Calculated properties

CdZnS2 (P-4m2) was studied in PET-MAD-S 1.6 (machine-learned potential), where its volume equals 22.3 Å³ per atom.

Within GGA-PBEsol, HfGeS (P4/nmm) is found to have a volume of 16.9 Å³ per atom. In the lab, it shows a volume of 17.25 Å³/atom (diffraction).

Bi₃InS₆ (#160) (+4.5% biaxial strain in the (0001) plane) was studied in PET-MAD-S 1.6+D3(BJ) (machine-learned potential), where its volume equals 25.9 Å³ per atom.

Within HSEsol, CaZrNb₂B₈ (#71) is found to have a volume of 9.7 Å³ per atom.

HfIn3N4 (Pm-3m) (+0.8% biaxial strain in the (110) plane) was studied in HSE06 hybrid DFT, where its volume equals 12.7 Å³ per atom.

Within PET-OMat-S (machine-learned potential), B₂NP (#31) (at 6 GPa) is found to have a volume of 8.4 Å³ per atom.

Within vdW-DF3-opt1, coloradoite (HgTe) is found to have a volume of 35.3 Å³ per atom. In experiments on it, the volume is 33.85 Å³/atom (diffraction).

Within PET-OMAD-S (machine-learned potential), GeSiC₂ (#160) (-0.5% uniaxial strain along [0001]) is found to have a volume of 11.4 Å³ per atom.

CrC (Fm-3m) was studied in optB88-vdW, where its volume equals 8.7 Å³ per atom.

Within MACE-MPA-0 (machine-learned potential), W₅Mo₄ (#139) (at 2.5 GPa) is found to have a volume of 15.8 Å³ per atom.

Cd₃Zn₃S₂Se₄ (#156) was studied in GGA-PBEsol, where its volume equals 24.0 Å³ per atom.

Within GGA-PBEsol, YNbO₄ (#13) (at 5 GPa) is found to have a volume of 11.7 Å³ per atom. In experiments on YNbO4 (C2/c) at ambient pressure, the volume is 12.36 Å³/atom (diffraction).

Within r2SCAN meta-GGA, Zr₆C₂N (#162) is found to have a volume of 17.0 Å³ per atom.

PbMg2H6 (P4/mmm) was studied in r2SCAN meta-GGA, where its volume equals 12.7 Å³ per atom.

Sr3CaSb4N4 (Cm) was studied in GGA-PBEsol, where its volume equals 22.5 Å³ per atom.

Ba3MoS6 (C2/m) was studied in GGA-PBEsol, where its volume equals 26.8 Å³ per atom.

Within GGA-PBEsol, FrLiHgS2 (I-4m2) is found to have a volume of 25.5 Å³ per atom.

Ti3TaNb2W3Al3 (Imm2) (-1% biaxial strain in the (001) plane) was studied in HISS+SOC, where its volume equals 16.1 Å³ per atom.

zincblende GaSb (#216) (at 4 GPa) was studied in GGA-PBEsol, where its volume equals 26.7 Å³ per atom.

CdHg3S3Te (Pmn21) was studied in GGA-PBEsol, where its volume equals 27.3 Å³ per atom.

fluorite-type LaH₂ was studied in GGA-PBEsol, where its volume equals 14.6 Å³ per atom. Experiment gives it a volume of 15.09 Å³/atom (diffraction).

Cu₃In (#139) was studied in MACE-MPA-0 (machine-learned potential), where its volume equals 14.4 Å³ per atom.

Within HSE06 hybrid DFT, MgHg₂Zn₃Te₆ (#156) (-2.4% uniaxial strain along [0001]) is found to have a volume of 31.5 Å³ per atom.

Ba₂CN₂BrI (#8) (at 3 GPa) was studied in GGA-PBEsol, where its volume equals 25.2 Å³ per atom.

CaY₂Pt₂Au (#107) was studied in GGA-PBEsol, where its volume equals 21.3 Å³ per atom.

Within r²SCAN+D3(BJ)-ATM+SOC, CaZnSi (I41md) is found to have a volume of 20.8 Å³ per atom.

Within PET-OMat-S (machine-learned potential), In₅PAs₂Sb₂ (#12) is found to have a volume of 25.4 Å³ per atom.

ScSbO₄ (#65) was studied in GGA-PBEsol, where its volume equals 11.9 Å³ per atom.

Within GGA-PBEsol, L10 AuCu (P4/mmm) is found to have a volume of 14.2 Å³ per atom. In the lab, it shows a volume of 14.39 Å³/atom (diffraction).

HfWTiN₃ (#164) was studied in r²SCAN+D3(BJ), where its volume equals 10.3 Å³ per atom.

Within PET-OMat-S+D3(BJ) (machine-learned potential), InAl₄PAs₄ (#160) is found to have a volume of 23.3 Å³ per atom.

BiSbTe₃ (#10) was studied in HSE06+D3(BJ), where its volume equals 31.3 Å³ per atom.